Calculated properties

Formula & Symmetry & System & experiment & Functional & Remark & Result \\
\hline
Al5GaSb6 & P31m & - & - & DFT (PBE) & - & density ρ 4.299 g/cm^3; nearest-neighbor distance averaged over all atoms 2.690 Å; cell length a 7.599 Å; unit cell dimension c 7.224 Å; ⟨dNN⟩ (Sb site, 4-fold coordination) 2.694 Å \\
Ru3Ir & Imm2, No. 44 & +1.6% isotropic strain within the (100) plane & - & DFT-LDA & - & D(E) averaged from about 0.2 eV below to about 0.2 eV above EF 0.824 states/eV per atom; mean magnitude of the group velocity on the Fermi surface 5.853 10⁵ m/s \\
MoN (molybdenum mononitride) & P6_3/mmc, No. 194 & - & - & DFT (PBE) & - & D(E) averaged from about 0.2 eV below to about 0.2 eV above EF 0.384 states/eV per atom \\
MnCoFe6 & Pmm2, No. 25 & - & - & DFT (PBEsol) & - & D(E) averaged from about 0.2 eV below to about 0.2 eV above EF 1.194 states/eV per atom \\
Ni3Cu5 & Cm, No. 8 & +2.25% isotropic strain within the (001) plane & - & DFT (PBEsol) & - & largest Cu–ligand distance in the first coordination shell 2.576 Å; lattice strain Δd/d0 of the (001) planes -2.592 % \\
Na4Mn4PAs3 & P4mm, No. 99 & - & - & DFT-LDA & - & highest spin magnetic moment among all atomic sites 3.696 μ_B \\
SiO2 (silica) & C2/c, No. 15 & -2.25% isotropic strain within the (001) plane & unstrained SiO2 (C2/c): volume 17.22 Å³/atom (diffraction) & Vashishta (force field) & - & atomic volume 13.8 Å³/atom \\
ordered HgSe0.75Te0.25 & P3m1, No. 156 & - & - & SevenNet-0 (machine-learned potential) & - & atomic volume 32.4 Å³/atom \\
BaCaNb2O6 & Fm-3m, No. 225 & - & - & MACE-MPA-0 (machine-learned potential) & - & ΔHf -2.85 eV/atom \\
BiTaS4 & P2/m, No. 10 & - & - & PBE+D3(BJ) & - & ΔHf -0.73 eV/atom \\
Nd2SbO2 & I4/mmm, No. 139 & -2% isotropic strain within the (110) plane & unstrained Nd2SbO2 (I4/mmm): a = 3.965 Å (single crystal, 293 K, single-crystal X-ray diffraction) & DFT (PBE) & doubtful: the cell may not be fully relaxed & cell length a 3.943 Å; density ρ 7.034 g/cm^3; nearest-neighbor distance averaged over all atoms 2.541 Å; shortest Nd–X distance (X in the first shell) 2.300 Å; largest Nd–ligand distance in the first coordination shell 2.300 Å; lattice strain Δd/d0 of the (110) planes 0.828 % \\
spinel cadmium indate & - & +1.6% isotropic strain within the (001) plane & - & DFT (PBE) & - & conduction-band effective mass 0.15 m_0 \\